DFT results

crystal; space group; system; measured; method; calculated band gap [eV]
In8AlGaP6Sb4; No. 5; shear strain of +4.5% between the [100] and [010] directions; -; HSE06; 0.56
Mo3RuCN; No. 44; uniaxially strained by +1% along [100]; -; r2SCAN; 0.00
Ca5PdAu4; P4/mmm; -; -; HSE06; 0.00
Li2MnZrSe4; No. 10; AFM, alternating (001) planes; -; HSE06; 0.61
Hf2Sn3S6Se4; No. 156; external pressure of 1 GPa; -; SCAN+rVV10; 0.91
TiTa2SnS8; No. 10; -; -; HSE06+D3(BJ); 0.00
SrCd6Zn4; No. 187; -; -; HSE06; 0.00
TiMoInC; No. 186; -; -; HISS; 0.00
RhIn2; No. 70; -; -; PBEsol; 0.00
Nb2CrMn3Ni6; No. 12; constrained to the Nb2CrMn3Ru6 lattice; -; HISS; 0.00
Pb2Sc2O5; No. 123; constrained to the Ba2Sc2O5 lattice; -; MN12-SX; 1.93
CdI3; C2; -; -; HSE06; 2.80
NaHoO2; No. 166; -; -; r2SCAN0; 6.60
WPt5; No. 189; -; -; r2SCAN-L; 0.00
AlAsSiS; No. 156; (0001) plane strained biaxially by -1%; -; HSE06+D3; 1.95
Pb2Zn2S3Te; No. 38; constrained to the Pb2Cd2S3Te lattice; -; HSE12; 1.58
CaSe (calcium monoselenide); No. 194; -; CaSe (NaCl structure, Fm-3m): band gap = 3.85 eV (2 K, indirect, X-Gamma); TM; 1.63
MnAgTl2Te4; No. 121; -; -; HSE06; 0.00
Bi2OS2; No. 129; external pressure of 4 GPa; Bi2OS2 (P4/nmm): optical gap = 0.99 eV (from a Tauc plot that assumes a direct transition, at an unstated temperature, by diffuse reflectance, on a powder); LDA; 0.73
Au2GeO3; P21/m; -; -; rev-vdW-DF2; 0.00
Co5O8; No. 216; -; -; MVS; 0.00
ZnPb4S5; No. 166; -; -; PBEsol; 0.00
1T-germanium disulphide; -; -; GeS2 (phase not stated): band gap = 3.4 eV; DD-PBE0; 1.31
TiNi2Si6; P-3m1; -; -; HSE06; 0.00
Sb7O5F11; No. 5; -; -; CAM-B3LYP; 7.77
SrRuTeO6; No. 163; -; -; SCAN0; 3.27
Zr2Fe8SiGe3; No. 38; NSP calculation; -; HSE06; 0.00
Ba2MgAgAl4; No. 12; uniaxially strained by -0.8% along [010]; -; r2SCAN+SOC; 0.00
Ba4Sn3Ge9; No. 8; uniaxially strained by +0.8% along [001]; -; HSE06; 0.00
CaYCu2Ga; No. 44; constrained to the CaYIr2Ga lattice; -; HISS; 0.00
NaAlS2; R3m; -; -; r2SCAN50; 5.93
Cd2Gd; No. 227; -; -; rSCAN; 0.00